| Crystal | Symmetry | System | Functional | Remark | Result | experiment |
|---|---|---|---|---|---|---|
| Zn4SeS2Te | Amm2 | - | DFT-PBEsol | - | density 5.003 g/cm³; mean distance to the nearest neighbour 2.387 Å; lattice constant a 3.974 Å; lattice constant b 7.940 Å; lattice constant c 11.20 Å; mean distance from Se to its 4 nearest neighbours 2.455 Å | - |
| HfTa2C3(10-10) surface | P-3m1, no. 164 | 11.0 Å thick | DFT-PBEsol | - | work function 4.49 eV | - |
| La7RuPdTe2 | Cm, no. 8 | Cl substituting for Te (7-fold site), dopant: Cl, 16.7% | DFT (LDA) | - | density of states within about 0.4 eV of the Fermi level 1.047 states/eV per atom | - |
| WP2 | Cmc21 | neutral P vacancy (4-fold site), 36-atom cell, W-rich | DFT-r2SCAN | - | formation energy 2.75 eV | - |
| WMoSeSTe2 | P3m1, no. 156 | P substituting for Se, 1/4 substitution | rev-vdW-DF2 | - | lattice constant a 3.392 Å; lattice constant c 13.04 Å; mean distance from the doped site to its 3 nearest neighbours 2.411 Å; change in volume per atom -1.540 % | - |
| LiCuBr2 | Pmn21, no. 31 | - | DFT-PBEsol | doubtful | lattice constant b 6.932 Å | - |
| chalcopyrite silver indium selenide | - | - | SevenNet-0 (machine-learned potential) | - | volume 29.1 Å³/atom | volume 27.27 Å³/atom (diffraction) |
| Ga2AlAs3(010) surface | Cm, no. 8 | 12.1 Å thick | HSE06@PBE | - | ionization potential 5.39 eV | - |